At the PET-MAD-S 1.6 (machine-learned potential) level, an ordered GaAs0.6Sb0.4(010) slab (#8) (8.4 Å thick film) shows a surface energy σ of 0.6 J/m^2.

At the PBE level, a thortveitite-type Y2Si2O7(110) slab (16.3 Å thick film) shows a calculated bandgap of 4.3 eV.

According to LDA, a sheet of SnTe (R-3m) (2 layers) has an ionization potential of 4.3 eV.

At the PBEsol level, a B27-TiB(001) slab (9.1 Å thick film) shows an E_vac − E_F of 3.7 eV.

At the revPBE+D3(BJ) level, Cs2PbGeI6 (#83) shows a hole conductivity effective mass (directional harmonic mean) of 0.154 mₑ.

According to revPBE, a neutral O monovacancy (VO) in HfOS (#198) (24-atom cell, chemical potentials of the pure elements) (remark: doubtful: it includes the strain energy of another functional's geometry) has a formation enthalpy of 5.4 eV.

According to PBEsol, the (110) surface of cesium rubidium platinum chloride (CsRbPtCl6) (#216) (7.4 Å thick film) (remark: doubtful: it includes the strain energy of another functional's geometry) has a surface energy σ of 0.2 J/m^2.

In experiments on Cd0.5Zn0.5S0.5Se0.5 (wurtzite, P63mc), the band gap is 2.43 eV (film, 300 K, optical transmission). According to PBE, a neutral Cd vacancy (next to 3 S and 1 Se) in CdZnSSe (P3m1) (32-atom cell) has a calculated maximum gap around the Fermi energy of 1.093 eV and a calculated ε(lowest unoccupied) − ε(highest occupied) of 0.000 eV.

According to PBEsol, a neutral Sb vacancy (site 2 of 2) in Bi2Sb2Te5Se (P1) (30-atom cell, from the pure elements) (remark: doubtful: it includes the strain energy of another functional's geometry) has a formation enthalpy of 2.2 eV.

At the rev-vdW-DF2 level, Bi substituting for Te (BiTe) (next to 3 Ti) in titanium molybdenum telluride (TiMoTe4) (#187) (1 out of 16) shows a DOS within ~0.4 eV of E_F of 0.501 states/eV per atom.

At the PBE level, a Ta3CN2(010) slab (#40) (9.1 Å thick film) shows a DOS within ~0.2 eV of E_F of 0.482 states/eV per atom.

At the PBE level, HfMo intermetallic (#65) shows a DOS within ~0.2 eV of E_F of 1.066 states/eV per atom and a mean magnitude of the group velocity on the Fermi surface of 5.286 10⁵ m/s.